Calculated properties

Cs2Tl2I3Cl3 (R3m), +1% biaxial strain in the (0001) plane / HSE06@PBE / calculated minimum direct energy gap: 1.771 eV
PtSi (platinum silicide) (F-43m, no. 216) / DFT (PBE) (remark: doubtful: it includes the strain energy of another functional's geometry) / formation energy: -0.4 eV per atom; vs observed: PtSi (Pnma): formation enthalpy = -120 kJ/mol (298.15 K)
ordered Mg0.8Zn0.2O (R-3m, no. 166) / DFT (PBE) / hole effective mass (harmonic mean over directions): 1.257 m₀ / VRH shear modulus G: 97.12 GPa / VRH-averaged elastic modulus E: 240.2 GPa / C11: 304.8 GPa / C12: 82.87 GPa
zincblende Sn0.5Ge0.5 / PET-MAD-S 1.6 (machine-learned potential) / cell volume per atom: 29 Å^3/atom
MgSnO2, sheet, +1% biaxial strain in its plane / r2SCAN meta-GGA / average electron effective mass: 0.74 m₀
hcp nickel (P63/mmc, no. 194) / DFT-LDA (remark: doubtful: it includes the strain energy of another functional's geometry) / energy relative to bcc: -81.46 meV atom⁻¹
InGaNAs (R3m) / DFT (PBEsol) / cell volume per atom: 16 Å^3/atom
Bi2In5Ag3Au2 (Cm, no. 8) / DFT (PBEsol) / electronic density of states near the Fermi level (within about 0.4 eV): 0.368 states/eV per atom
MgGe2HfO5 (P3m1) / r2SCAN+rVV10 / average electron effective mass: 0.67 m₀
ZrSiO4 (zirconium orthosilicate) (P321, no. 150) / r2SCAN meta-GGA / average electron effective mass: 0.72 m₀
TlCaF3 (Pm-3m) / r2SCAN meta-GGA / lowest optical phonon frequency at Γ (imaginary shown as negative): -51.64 cm-1
W3TaS8 (Pmm2, no. 25) / PBE+D3(BJ) / cell volume per atom: 18 Å^3/atom
CdPb2Te3 (P-3m1, no. 164) / DFT (PBEsol) / formation energy: -0.3 eV per atom
ordered Hf0.5Zr0.5SiO4 (I-4m2, no. 119) / HSE06 hybrid DFT / calculated minimum direct energy gap: 7.038 eV
rocksalt lanthanum arsenide (Fm-3m, no. 225) / revPBE (remark: doubtful) / electronic density of states near the Fermi level (within about 0.2 eV): 0.081 states/eV per atom
CuGe2N3 (Cmc21, no. 36), -1.6% biaxial strain in the (001) plane / DFT (PBEsol) / electronic density of states near the Fermi level (within about 0.4 eV): 0.038 states/eV per atom